Simulation summary

* layered perovskite Na$_2$La$_2$Ti$_3$O$_{10}$, at 2 GPa: WC calculated minimum vertical band gap 2.216 eV [lab value: Na2La2Ti3O10 (I4/mmm) at ambient pressure: band gap = 3.5 eV (powder)]
* Mg$_4$TiSiO$_8$ (space group P3m1): DFT-HSE06 calculated minimum vertical band gap 6.312 eV
* AsAlN$_2$ (space group P3m1): GW (G₀W₀@PBE) calculated minimum vertical band gap 0.725 eV
* ZrS2 (space group I41/amd): DFT-HSE06 calculated minimum vertical band gap 1.609 eV
* Ca$_3$PBi (space group P-6m2): HSE06@PBE calculated minimum vertical band gap 0.625 eV
* Ge3SiO8 (space group P2/m): GW (G₀W₀@PBE) calculated minimum vertical band gap 4.479 eV
* ordered Sc$_{0.25}$In$_{0.25}$Al$_{0.5}$N (space group P3m1), -3% biaxial strain in the (10-10) plane, other dimensions held: GW (G₀W₀@PBE) calculated minimum vertical band gap 2.734 eV
* Hf$_3$SSe$_5$ (space group R3), -0.5% biaxial strain in the (0001) plane: HSE06@PBE calculated minimum vertical band gap 2.082 eV
* ordered MoSe$_{0.5}$Te$_{1.5}$ (space group P-6m2), -1% biaxial strain in the (0001) plane: PBE0@PBE calculated minimum vertical band gap 1.747 eV
* ordered Cd$_{0.5}$Zn$_{0.5}$Se (space group P3m1): DFT-PBEsol calculated minimum vertical band gap 0.493 eV [lab value: Cd0.5Zn0.5Se (alloy, F-43m): band gap = 2.1 eV (experimental value quoted from Adachi's 2009 compilation)]
* Ca$_2$Mg$_4$SbBi$_3$ (space group Cm), on the lattice of Ca2Mg4AsBi3: DFT-PBE calculated minimum vertical band gap 0.887 eV
* ordered Ga$_{0.5}$Al$_{0.5}$N (space group P3m1), +2% uniaxial strain along [0001], other dimensions held: HSE06@PBE calculated minimum vertical band gap 3.848 eV